DFT results

Compound  Space group  System  measured  Functional  Remark  Result
CSi$_{2}$(100)  Imm2  thickness t = 4.8 Å  -  PBE  -  E$_{vac}$ − E$_{F}$ 5.21 eV
GaPN$_{2}$O(010)  Cm  thickness t = 17.6 Å  -  LDA  -  ionization energy 7.52 eV
InAl2As3  C222  P substituting for As (next to 3 Al and 1 In), 1 in 12  -  LDA  -  substitution energy -0.16 eV
rutile SnO2  P42/mnm  (001) surface, 8.1 Å film  SnO2 (P42/mnm): ionisation energy 8.6 eV  optB86b-vdW  -  ionization energy 6.58 eV
elemental gallium  Cmce  neutral single vacancy (V$_\text{Ga}$), 32-atom supercell, referenced to the pure elements  -  optB88-vdW  doubtful: it includes the strain energy of another functional's geometry  energy of formation 0.44 eV
tungsten monoboride  C2/c  neutral vacancy on the B sublattice (V$_\text{B}$), B-rich limit, 32-atom supercell  -  LDA  -  energy of formation 0.53 eV
KI  -  (001) film, about 11 Å thick, with Cs for the outermost K  -  optB88-vdW  -  ionization energy 4.80 eV
ordered Sr$_{0.5}$Ca$_{2.5}$Sn$_{0.5}$Ge$_{0.5}$O  Amm2  -  -  PBEsol  -  E$_{f}$ -1.63 eV per atom
Ti$_{2}$BC  P2$_{1}$/m  -  -  PBEsol  -  E$_{f}$ -0.82 eV per atom
platinum  -  -  band gap 0 eV (a metal, no gap)  PBE+rVV10L  -  calculated VBM–CBM gap 0.00 eV
LiAuSn  P6$_{3}$/mmc  -  -  PBE  -  DOS near E$_{F}$ (about ±0.4 eV) 0.282 states/eV per atom
HfPtSi(010)  Pnma  thickness t = 7.8 Å  -  r2SCAN  -  surface energy σ 2.45 J/m²
chalcopyrite BeSiAs$_{2}$(110)  -  thickness t = 11.3 Å  -  LAK  -  CBM depth below vacuum 4.63 eV
BaSnS$_{2}$  P2$_{1}$/c  -  -  PBEsol  -  E$_{f}$ -1.34 eV per atom
hcp Y  P63/mmc  -  -  PBEsol  doubtful  average electron speed at the Fermi level 2.655 10⁵ m/s
ZrGeO4  I41/a  (001) surface, 13.2 Å film  -  HSE06@PBE  -  calculated minimum vertical band gap 5.962 eV